DFT results

tetragonal titanium tin carbide Ti3SnC (P4/mbm) by OFR2 -> electronic DOS in a window of about ±0.2 eV centered on the Fermi energy 0.934 states/eV per atom
Ir6Al2B, (111) film, about 9 Å thick (on the ordered crystal's own axes), with Cd for the outermost Al by MS-PBEl -> work function Φ 5.12 eV
trigonal hafnium zirconium molybdenum nitride Hf2Zr3MoN6 (P31m), neutral molybdenum on the hafnium site, 36-atom cell, μ_i = μ_i(pure element) by PET-OMat-S (machine-learned potential) -> formation energy 3.52 eV
tetragonal CaZr4Zn5 intermetallic (P4/mmm), (101) surface plane, 9.9 Å thick film by HSE -> electronic DOS in a window of about ±0.2 eV centered on the Fermi energy 0.650 states/eV per atom
orthorhombic Ca2YAu3 intermetallic (Cmmm) by GGA-PBEsol -> electronic DOS in a window of about ±0.2 eV centered on the Fermi energy 0.592 states/eV per atom, Voigt–Reuss–Hill shear modulus 27.30 GPa, E_VRH 72.13 GPa, ν_VRH 0.321, aggregate compressional wave velocity V_P 3.338 km s⁻¹, polycrystalline transverse sound velocity 1.713 km s⁻¹
monoclinic niobium platinum silicide Nb2PtSi2 (C2/m), neutral vacancy on the silicon sublattice (next to 7 Nb, 1 Pt and 1 Si), 30-atom cell, μ_i = μ_i(pure element) by HSE (remark: doubtful: it includes the strain energy of another functional's geometry) -> formation energy 2.39 eV
tetragonal La2RhAu3Zn4 intermetallic (P-4m2) by v2-sregTM -> electronic DOS in a window of about ±0.4 eV centered on the Fermi energy 0.619 states/eV per atom
rhombohedral WPd4 intermetallic (R-3m), (10-11) surface plane, 4.8 Å thick film by r²SCAN -> work function Φ 4.80 eV
delafossite AgAlO2 (R-3m) by HSEsol -> calculated largest energy gap near the Fermi level 2.769 eV, calculated HOMO-LUMO gap 2.769 eV; vs observed: band gap 3.2 eV (3-layer polytype, powder, diffuse reflectance)
tetragonal strontium manganese silicide SrMnSi(100) surface (P4/nmm), 7.9 Å thick film by HSE (remark: doubtful) -> work function Φ 2.90 eV
monoclinic zinc titanium niobium oxide ZnTiNb2O8 (P2), substitutional indium on the zinc site, site fraction 1/4 by r2SCAN+D3(BJ)-ATM -> total magnetization of the cell 1 μB, maximum local spin moment 0.146 μB
hexagonal vanadium aluminum nitride V2AlN(11-20) surface (P6_3/mmc), 4.3 Å thick film by r²SCAN -> work function Φ 3.86 eV